NiCu3PdSc (R3m) by DFT (LDA) (remark: doubtful: it includes the strain energy of another functional's geometry) => E_mix (ref. ScPdNi4 and ScPdCu4, both F-43m) -6.900 meV/atom
RhCoAl2 (Fm-3m) by SevenNet-l3i5 (machine-learned potential) => enthalpy of formation -0.85 eV per atom
NbCrCa2O6 (P21/c) by DFT (PBEsol) (remark: not the ground state) => θD from elastic constants 673.9 K
ZnMgO2 (001) (I41/amd), 4.3 Å film by DFT (r2SCAN) => theoretical Eg 1.77 eV [experimental value: ZnMgO2 (alloy, P63mc): band gap = 4.5 eV (film)]
Cu3Ba2O5 (Cmmm) by hybrid DFT (HSE06) => density of electronic states g(E) within roughly 0.4 eV on either side of the Fermi level 0.216 states/eV per atom
Ge2S3Se (Cm), As_Se, 1 in 6 by DFT (r2SCAN) => total spin moment per cell 1 Bohr magnetons, max. atomic spin moment ms 0.450 Bohr magnetons
Zn2CdMgO4 (100) (I-4m2), 11.1 Å film by hybrid DFT (HSE06) => theoretical Eg 2.02 eV
Sr2AgBi (Fm-3m) by MACE-MPA-0 (machine-learned potential) => enthalpy of formation -0.63 eV per atom